LDA predicts that a freestanding sheet of BiSb$_3$S$_6$ (+0.8% biaxial strain in its plane) has a ΔE vs. the undeformed cell of 0.609 meV/atom and an average in-plane stress (tensile positive) of 0.668 N/m.

PBE+D3(BJ) gives As$_2$Sb$_2$S$_3$Te$_3$ (space group C2/m) an atomic volume of 26 Å3/atom.

PBE gives PbSnO$_3$ (space group Amm2) (+1.5% biaxial strain in the (010) plane) (remark: without LO-TO splitting) a maximum zone-center phonon frequency (no LO-TO splitting) of 591 cm-1.

Measurements on unstrained CsSnIBr2 (alloy, Pm-3m) find a band gap of 1.65 eV (optical absorption onset). B3LYP gives CsSnIBr$_2$ perovskite (space group P4/mmm) (+2% uniaxial strain along [110]) a calculated lowest direct bandgap of 1.563 eV.

LDA predicts that GaAl5P6 (space group Cm) has a calculated energy gap of 1.5 eV.

PBEsol gives rutile-type NiF$_2$ (-0.8% biaxial strain in the (001) plane) a minimum optical phonon frequency ω$_{min}$ at the Γ point (imaginary modes negative) of 62.18 cm-1.

PET-OMAD-S (machine-learned potential) gives Hf$_2$CSi (space group R-3m) a c$_{44}$ of 81.70 GPa, a polycrystalline Poisson's ratio ν (Hill average) of 0.287, a longitudinal wave velocity of the polycrystalline aggregate of 4.899 km/s, a transverse sound velocity v$_t$ of the polycrystalline aggregate of 2.676 km/s and an elastic Debye temperature θ$_D$ of 358.2 K.

PET-MAD-S 1.6+D3(BJ) (machine-learned potential) predicts that YAlN$_2$ (space group P4/mmm) has a c$_{44}$ of 148.7 GPa.

In experiments on MgSiO3 (enstatite, Pbca) at ambient pressure, the band gap is 8.8 eV (300 K, normal-incidence specular reflectance). HSE06@PBE predicts that MgSiO3 (space group Cm) (at 5 GPa) has a calculated lowest direct bandgap of 3.989 eV.

PBE predicts that MgAg$_3$ (space group Pm-3m) (on the lattice of MgPd3) has a bulk modulus B of 151 GPa.

PET-OMAD-S (machine-learned potential) predicts that Ti2HfMoSi4 (space group Pmm2) (remark: doubtful: it relaxed to a cell whose proportions differ from the given one's by over 8%) has an atomic volume of 15 Å3/atom.

PET-MAD-S 1.6 (machine-learned potential) gives TiMo3N2 (space group Imm2) (+2% biaxial strain in the (001) plane) an atomic volume of 12 Å3/atom.

PBE predicts that Cu2TaNbO6 (space group R3) (at 6 GPa) has a calculated energy gap of 0.5 eV.

PBE gives ZrHfO4 (space group P-4m2) (at 3 GPa) a unit cell dimension a of 3.590 Å, a length of lattice vector c of 5.208 Å, a crystallographic density D$_x$ of 8.253 g/cc, a mean NN distance of 2.071 Å, a shortest bond length from Zr to its first coordination sphere of 2.076 Å and a maximum distance from Zr to its first-shell neighbors of 2.076 Å.

PBEsol gives Cd$_5$Zn$_5$S$_2$Te$_8$ (space group Cm) (+1% biaxial strain in the (100) plane) an atomic volume of 29 Å3/atom.

LDA gives ScGeBi$_3$S$_7$ (space group P3m1) (remark: doubtful: it includes the strain energy of another functional's geometry) an E$_f$ of -0.7 eV/atom.

PBE gives α-AlPO$_4$ (remark: doubtful) a directionally averaged hole effective mass (harmonic mean) of 3.972 m_0.

PBEsol gives Al$_4$PAs$_2$Sb (space group Pm) (-1.5% biaxial strain in the (010) plane) a ΔE vs. the undeformed cell of 4.676 meV/atom and a mean in-plane stress (negative in compression) of -2.064 GPa.

PET-OMat-S (machine-learned potential) gives HfSnO$_4$ (space group Cmmm) an atomic volume of 13 Å3/atom.

MACE-MPA-0+D3(BJ) (machine-learned potential) gives Ta$_2$O$_5$ (space group Pbam) (remark: doubtful: it relaxed to a cell whose proportions differ from the given one's by over 8%) a relative energy E$_{rel}$ (reference: Pmm2 structure) of 85.87 meV/atom.

PET-MAD-S 1.6+D3(BJ) (machine-learned potential) predicts that Cd$_2$Zn$_2$S$_3$Se (space group Pmm2) has a minimum optical phonon frequency ω$_{min}$ at the Γ point (imaginary modes negative) of 38.43 cm-1.

vdW-DF-C09 gives W2SSe3 (space group P-6m2) (P-6m2 order with 15% unlike pairs) (remark: doubtful: it includes the strain energy of another functional's geometry) an energy relative to the P3m1 ordering of 1.941 meV/atom.

r²SCAN gives CuAlW$_2$O$_8$ (space group P2) (on the lattice of CuGaW2O8) a calculated lowest direct bandgap of 0.849 eV.

PBE+D3(BJ) gives MoTeSe (space group R3m) (+1% biaxial strain in the (0001) plane) a ΔE vs. the undeformed cell of 2.218 meV/atom and a mean in-plane stress (negative in compression) of 1.765 GPa.